The (110) surface of Mg4AgGa5 [P4/mmm] (8.4 Å film) was studied in PBEsol, where its calculated energy band gap equals 0.00 eV.

Within HSE06, the (101) surface of RhGa4 [P-421c] (7.9 Å film) is found to have a calculated energy band gap of 0.00 eV.

Cd3ZnO4 [Cmmm] was studied in HSE06, where its calculated energy band gap equals 0.70 eV. In experiments on Cd3ZnO4 (alloy, Fm-3m), the optical gap is 2.8 eV.

The (100) surface of In3Al2P2As3 [Imm2] (8.2 Å film) was studied in r2SCAN, where its calculated energy band gap equals 1.46 eV.